Within DFT-PBEsol, SnGeSSe (R3m) is found to have a volume of 22.8 Å³/atom.
Experimentally, ZnAl2O4 (Fd-3m) has a volume of 9.46 Å³/atom (diffraction). gahnite (ZnAl₂O₄) was studied in revPBE, where its volume equals 9.9 Å³/atom.
As measured, RuSe2 (Pa-3) has a volume of 17.41 Å³/atom (diffraction). Within PET-OMat-S+D3(BJ) (machine-learned potential), RuSe₂ (Pnnm, No. 58) is found to have a volume of 18.2 Å³/atom.
GaAl₂SbAs₂ (I4̄m2, No. 119) was studied in PET-OMAD-S (machine-learned potential), where its volume equals 24.8 Å³/atom.
In experiments on Zr (Im-3m), the volume is 23.72 Å³/atom (diffraction). fcc Zr was studied in MACE-MPA-0 (machine-learned potential), where its volume equals 23.3 Å³/atom.
Within revTPSS, GaAlAs₂ (P3m1, No. 156) is found to have a volume of 22.9 Å³/atom.
As measured, TaN (P-62m) has a volume of 11.34 Å³/atom (diffraction). TaN (P6̄2m, No. 189) was studied in DFT-r2SCAN, where its volume equals 11.4 Å³/atom.
Experiment gives unstrained ZrAg (P4/nmm) a volume of 19.85 Å³/atom (diffraction). Within rVV10, gamma-CuTi-type ZrAg (uniaxial [110] strain of +3.6%) is found to have a volume of 20.9 Å³/atom.